Computed values

formula & symmetry & system & theory & remark & result & expt. \\
\hline
B4 Co2 Cr1 Mg1 & Pmmm & - & DFT (PBEsol) & - & DOS near EF (about ±0.2 eV) 0.503 states/eV per atom; polycrystalline shear modulus in the Voigt-Reuss-Hill approximation 116.0 GPa; polycrystalline Young's modulus (Hill) 289.8 GPa; Poisson's ratio (Voigt–Reuss–Hill average) 0.249; polycrystalline longitudinal elastic wave velocity vl 7.884 km s⁻¹; speed of sound (shear waves, polycrystal) 4.560 km s⁻¹ & - \\
Mo5 Ta3 & Imm2 & - & DFT (r2SCAN) & - & mass per unit volume 12.95 g/cc; average nearest-neighbor distance ⟨dNN⟩ 2.735 angstrom; a 3.201 angstrom; lattice constant b 4.517 angstrom; c-axis lattice parameter 18.14 angstrom; ⟨d⟩ from the Ta site to its 14 NNs 2.962 angstrom & - \\
H4 K2 O10 S2 Sn1 & P-1 & - & MACE-MPA-0 (machine-learned potential) & - & volume per atom 14 Å3/atom & - \\
bismuth orthoniobate & Cmcm & - & DFT (r2SCAN) & - & volume per atom 18 Å3/atom & BiNbO4 (P-1): volume 13.55 Å³/atom (diffraction) \\
Ti2Nb3Ru5 & P4/mmm & at 10 GPa & PET-MAD-S 1.6 (machine-learned potential) & - & volume per atom 15 Å3/atom & - \\
Al5 Ni1 Rh1 Ru3 & P4mm & - & DFT (PBEsol) & - & K0 207 GPa & - \\
MgSc2HfO6 & R-3 & - & SevenNet-l3i5 (machine-learned potential) & - & C44 39.86 GPa; Poisson's ratio (Voigt–Reuss–Hill average) 0.265; polycrystalline longitudinal elastic wave velocity vl 6.283 km s⁻¹; speed of sound (shear waves, polycrystal) 3.550 km s⁻¹; Debye temperature from elastic wave velocities 508.7 K & - \\
Cd6 S5 Te1 & R3 & ε_[1-100] = +1%, uniaxial & EV93 & - & CBM effective mass 0.17 mₑ & - \\
Ge3 S2 Se2 Te2 & P3m1 & - & vdW-DF & - & DOS near EF (about ±0.2 eV) 0.520 states/eV per atom & - \\
Mo8 Pd1 & I4/mmm & - & DFT (PBEsol) & without LO-TO splitting & maximum zone-center phonon frequency (no LO-TO splitting) 263 cm^-1 & - \\
Al1 As3 Ga5 Sb3 & P3m1 & - & N12-SX & - & calculated electronic band gap 0.3 eV & - \\
Al1 Co1 Fe1 & I4mm & - & MACE-MPA-0 (machine-learned potential) & - & volume per atom 12 Å3/atom & - \\
Fe1 Mo1 P2 Sr1 & I-4m2 & ++− spin pattern & hybrid DFT (HSE06) & - & calculated electronic band gap 0.0 eV & - \\
Be1 Cu2 Ge1 S4 & Aem2 & - & TM & - & CBM effective mass 0.45 mₑ & - \\
Al1 In1 S2 Se1 & Cmc2_1 & +3% equibiaxial strain in (010) & rev-vdW-DF2 & - & volume per atom 24 Å3/atom & - \\
Ti3TaSn2 & P-3m1 & - & DFT (PBEsol) & - & K0 139 GPa & - \\
Ta5 Ti2 W1 & P-4m2 & - & EAM (force field) & - & volume per atom 18 Å3/atom & - \\
Pb4 S4 Sn1 Te1 & I4mm & uniaxially strained by +1% along [100], zero transverse strain & DFT (r2SCAN) & - & calculated Eg^dir 0.764 eV & - \\
Bi1 P1 Se3 & P2_1/m & - & hybrid DFT (HSE06) & - & calculated Eg^dir 1.078 eV; mh* (harmonic average over directions) 0.269 mₑ & - \\
Fe1 Pd8 & I4/mmm & AFM, alternating (001) planes & DFT (PBEsol) & - & volume per atom 14 Å3/atom & - \\
orthorhombic tritantalum pentanitride & - & ε_[100] = +3%, uniaxial & DFT (r2SCAN) & - & CBM effective mass 0.45 mₑ & - \\
Al2 Ba1 Hf2 O8 & P-3 & at the lattice parameters of BaAl2Ti2O8 & DFT (r2SCAN) & - & mh* (harmonic average over directions) 4.076 mₑ; polycrystalline shear modulus in the Voigt-Reuss-Hill approximation 19.35 GPa; polycrystalline Young's modulus (Hill) 54.75 GPa; C11 142.1 GPa; C12 96.32 GPa & - \\
Li8WSe3O16 & P2 & - & evGW0@PBEsol & - & energy at which optical absorption first reaches 10 per micrometre 5.991 eV; R(589 nm) 8.269 %; real part of the complex refractive index at 589 nm 1.807; k (589 nm) 0.000; real part of the complex refractive index at 193 nm 2.216; k (193 nm) 0.355 & - \\
Ni3 Ta1 & Pmmn & - & LAK & - & DOS near EF (about ±0.2 eV) 0.583 states/eV per atom & - \\
F8 Ni2 Sr1 & I422 & - & DFT (r2SCAN) & - & magnetic moment per atom 0.2 Bohr magnetons per atom & - \\
manganic fluoride & Pm-3m & AFM, alternating (111) planes & DFT (PBEsol) & - & mass per unit volume 3.301 g/cc; average nearest-neighbor distance ⟨dNN⟩ 1.916 angstrom & MnF3 (triclinic, distorted rhombohedral, P-1): density 3.66 g/cm³ (powder, X-ray diffraction) \\
C18H10Cl2 & P-1 & at 4 GPa & r2SCAN+D3(BJ) & - & distance from H to its farthest first-shell neighbor 1.080 angstrom; ΔV/V -14.99 % & - \\
As4 Ga1 In5 P2 & P4mm & P = 1.5 GPa & DFT (r2SCAN) & - & calculated electronic band gap 0.0 eV & - \\
Sc3Cu2Cd & P4/mmm & - & PET-OMAD-S (machine-learned potential) & - & volume per atom 18 Å3/atom & - \\
Cl6 Mg1 Ti1 & P3 & - & hybrid DFT (HSE06) & - & energy difference ΔE with respect to the R-3 ordered configuration 16.66 meV/atom & - \\
ZrMo3 & Fm-3m & on the lattice of TiMo3 & DFT (r2SCAN) & - & K0 285 GPa & - \\
IrCo5 & P-62m & - & hybrid DFT (HSE06) & doubtful: it relaxed to a cell whose proportions differ from the given one's by over 8% & volume per atom 12 Å3/atom & - \\